Simulation summary

trigonal MgMnSe2 [P-3m1] | PBE (remark: not the ground state) | magnetization M 1.25 Bohr magnetons per atom
NiPt [P-6m2] | PBE | magnetization M 0.54 Bohr magnetons per atom; vs experimental value: Ni0.5Pt0.5 (alloy, Fm-3m): saturation moment per atom = 0.22 μB (average moment per atom)